We ran HSE06+D3 on Eu₃Sb₄S₉ (Pnma) and found that its V/N is 23.0 Å³/atom. Experiment gives Eu3Sb4S9 (Pnma) a volume of 24.77 Å³/atom (diffraction).

We ran DFT-PBE on tetragonal ZnF₂ and found that its a is 4.804 Å and its lattice parameter c is 3.176 Å. In the lab, it shows a = 4.72, c = 3.14 Å (rutile).

When Rb₂CuCl₄ (Cmce) is calculated with LAK, the a is 15.615 Å, the lattice constant b is 7.166 Å and the lattice parameter c is 7.163 Å. In experiments on Rb2CuCl4 (Cmce), a = 15.54 Å (295 K, neutron powder diffraction, on the paper's own axes).

We ran BLYP on cubic Mg₂Ge and found that its bulk modulus B is 46 GPa. Measurements on it find a bulk modulus of 54.6 GPa (Voigt average from measured stiffnesses).

When Ba₃Bi₂TeO₉ (P3̄c1) is calculated with r2SCAN0, the V/N is 16.2 Å³/atom. As measured, it has a volume of 16.41 Å³/atom (diffraction).

When PtTe (R3̄m) is calculated with rVV10, the longitudinal sound velocity is 2.93 km s⁻¹, the shear wave velocity is 1.49 km s⁻¹ and the θ_D is 167 K.

When fcc Ca (Fm-3m) is calculated with OFR2, the bulk modulus B is 19 GPa. Measurements on it find a bulk modulus of 17.6 GPa.

We ran PET-OMat, Reuss's bound at 300 K, on a structure that the potential relaxed and DFT didn't on filled skutterudite CeFe4P12 (Im-3) and found that its bulk modulus B is 146 GPa. As measured, CeFe4P12 (Im-3) has a bulk modulus of 162 GPa (filled skutterudite, high-pressure X-ray diffraction).

When Ag₂GeS₃ (Cmc2₁) is calculated with optB86b-vdW, the V/N is 22.3 Å³/atom. When it is measured, the volume is 22.06 Å³/atom (diffraction).

We ran r2SCANh on Ba₂GaSe₄ (P2₁/c) and found that its ΔH_f is -1.73 eV atom⁻¹.

When Be₂C (Fm3̄m) is calculated with vdW-DF-cx, the bulk modulus B is 197 GPa.

We ran r2SCAN+D3 on ferroelectric SrBi₂Nb₂O₉ (remark: without LO-TO splitting) and found that its highest Γ-point phonon frequency is 894 cm^-1.

When RuIn₃ (P4₂/mnm) (on the r2SCAN structure) is calculated with evGW0, the calculated lowest direct bandgap is 0.91 eV.

When Be3Mn4Si3O12S (P-43n) is calculated with DFT-HSE06, the a is 8.283 Å. In the lab, Be3Mn4Si3O12S (P-43n) shows a = 8.291 Å (helvite).

When Heusler Ni2NbGa (Fm-3m) (on the r2SCAN structure) is calculated with RPA, the crystal cohesive energy is 4.91 eV atom⁻¹.

When fluorite ThO₂ is calculated with DFT-r2SCAN, the a is 5.603 Å. In experiments on it, a = 5.595 Å (thorianite, natural mineral, variable).

When Cr3Si-type V₃Ge is calculated with optB86b-vdW, the magnetization M is 0.00 μB/atom.

We ran DFT-PBE on RbCuZrSe3 (Cmcm) and found that its ΔH_f is -1.14 eV atom⁻¹.

When SiB₆ (Pm3̄m) is calculated with BEEF-vdW, the calculated energy gap is 0.00 eV. In experiments on SiB6 (Pnnm), the band gap is 0.5 eV (approximate).

We ran PBE+D3 on ZrI3 (Pmmn) and found that its ΔH_f is -0.94 eV atom⁻¹. As measured, ZrI3 (phase not stated) has a formation enthalpy of -397.48 kJ/mol (298 K).

When 1T-ZrS₂ (P3̄m1) (on the r2SCAN+rVV10 structure) is calculated with r2SCAN+rVV10 with independent particles and G0W0's gap, at long wavelengths, the index of refraction (n) is 2.79 and the birefringence is 0.371. As measured, it has a refractive index of 1.74 (along c).

When rock-salt NaCl (Fm3̄m) is calculated with B3LYP, the calculated lowest direct bandgap is 6.67 eV. In the lab, NaCl (Fm-3m) shows a band gap of 9.0 eV (approximate, optical absorption).

When Mo₅Ge₃ (P6₃/mcm) is calculated with vdW-DF2, the spin magnetic moment of Mo is 0.00 Bohr magnetons.

We ran optB86b-vdW on EuSe₂ (I4/mcm) and found that its a is 6.328 Å and its lattice parameter c is 7.570 Å. Measurements on it find a = 6.396, c = 7.859 Å (tetragonal, single crystal, 273 K, single-crystal X-ray diffraction).